Crystal & Symmetry & experimental value & Method & Volume [Å³ per atom] \\
\hline
KBiP2Se6 & P21 & volume = 27.13 Å³/atom (diffraction) & r2SCAN+rVV10 & 27 \\